{"formula": "GeF4", "sg": "I4/mmm", "case": "at 2 GPa", "xc": "HSE06@PBE", "theoretical energy gap [eV]": 6.25}
{"formula": "Ta₂NbPSe₁₀", "sg": "#25", "xc": "PBEsol", "volume [Å³ per atom]": 25.1}
{"formula": "W₂MoSi₆", "sg": "#21", "case": "-1% uniaxial strain along [001]", "xc": "CHGNet 0.3.0 (machine-learned potential)", "volume [Å³ per atom]": 13.6}
{"formula": "CoAg", "sg": "#221", "xc": "LDA", "remark": "doubtful", "average vF [10⁵ m/s]": 2.998}
{"formula": "InGaAlN₃", "sg": "#156", "xc": "PBE", "hole effective mass (harmonic mean over directions) [m₀]": 0.527}
{"formula": "CdSnO₃", "sg": "#155", "xc": "PBE", "remark": "doubtful", "hole effective mass (harmonic mean over directions) [m₀]": 1.708}
{"formula": "BaCdAsF", "sg": "P4/nmm", "xc": "PBE", "me* [m₀]": 0.24}
{"formula": "SnC", "sg": "#186", "xc": "PBEsol", "theoretical direct gap Eg,dir [eV]": 0.870}
{"formula": "Cu3Au-type MnNi₃", "xc": "PBEsol", "elastic stiffness coefficient c44 [GPa]": 146.2, "maximum local spin moment [μ_B]": 3.063, "expt.": "ordered moment 3.2 μB (for Mn, ordered alloy)"}
{"formula": "elpasolite Cs₂LiLaCl₆", "case": "+0.75% shear strain between [001] and [110]", "xc": "PBEsol", "remark": "doubtful", "hole effective mass (harmonic mean over directions) [m₀]": 1.770}
{"formula": "TiTaRu₂", "sg": "#51", "xc": "r2SCAN", "N(E) within ~0.2 eV of EF [states/eV per atom]": 0.621}
{"formula": "Cd₅S₃Se₂", "sg": "#119", "xc": "PET-OMat-S (machine-learned potential)", "elastic stiffness coefficient c44 [GPa]": 24.12, "VRH Poisson's ratio": 0.347, "aggregate compressional wave velocity VP [km/s]": 3.830, "transverse elastic wave velocity in the polycrystal [km/s]": 1.852, "ΘD (elastic) [K]": 205.1}
{"formula": "Ta2O5", "sg": "Cmmm", "case": "-1.6% uniaxial strain along [001]", "xc": "HSE06@PBE", "theoretical direct gap Eg,dir [eV]": 4.651, "expt.": "unstrained Ta2O5 (Amm2): band gap 4.0 eV (powder, diffuse reflectance)"}
{"formula": "PbSi₅N₈", "sg": "#6", "xc": "GFN1-xTB (tight binding)", "bulk elastic modulus [GPa]": 145}
{"formula": "LiLaRu₂O₆", "sg": "#123", "xc": "SCAN", "N(E) within ~0.2 eV of EF [states/eV per atom]": 0.226, "maximum local spin moment [μ_B]": 1.383}
{"formula": "In₂BP₃", "sg": "#156", "xc": "r2SCAN", "remark": "doubtful: so small a gap may close between the k-points", "theoretical energy gap [eV]": 0.04}
{"formula": "Nb₂W₂CN₃", "sg": "#65", "xc": "r2SCAN", "theoretical energy gap [eV]": 0.00}
{"formula": "β-InSe", "xc": "SevenNet-0+D3(BJ) (machine-learned potential)", "lowest zone-centre optic mode frequency (negative when imaginary) [cm⁻¹]": 10.58}
{"formula": "aurivilliusite (Hg₂OI)", "case": "-0.8% uniaxial strain along [100]", "xc": "PBE+D3(BJ)", "volume [Å³ per atom]": 25.8, "expt.": "unstrained Hg2OI (C2/c): volume 25.21 Å³/atom (diffraction)"}
{"formula": "arsenopyrite (FeAsS)", "case": "+2% biaxial strain in the (100) plane", "xc": "PBEsol", "⟨σ∥⟩ (tension positive) [GPa]": 7.855}
{"formula": "In₆GaSb", "sg": "#187", "xc": "PBE", "N(E) within ~0.2 eV of EF [states/eV per atom]": 0.537}
{"formula": "Nb4AsP3", "sg": "Pmm2", "case": "+2% biaxial strain in the (001) plane, other dimensions held", "xc": "SCAN", "theoretical energy gap [eV]": 0.00}
{"formula": "CsPbCl₂Br perovskite", "sg": "#123", "case": "-2% uniaxial strain along [100]", "xc": "PBEsol", "unit cell dimension c [Å]": 5.915, "ρ [g cm⁻³]": 4.444, "mean distance to the closest neighbouring atom [Å]": 3.043, "shortest bond length from Br to its first coordination sphere [Å]": 2.958, "largest Br–ligand distance in the first coordination shell [Å]": 2.958, "average transverse strain [%]": 0.254}
{"formula": "δ′-NbN", "sg": "#194", "xc": "LDA+SOC", "theoretical energy gap [eV]": 0.00, "expt.": "NbN (Fm-3m): band gap 0 eV (a metal, no gap)"}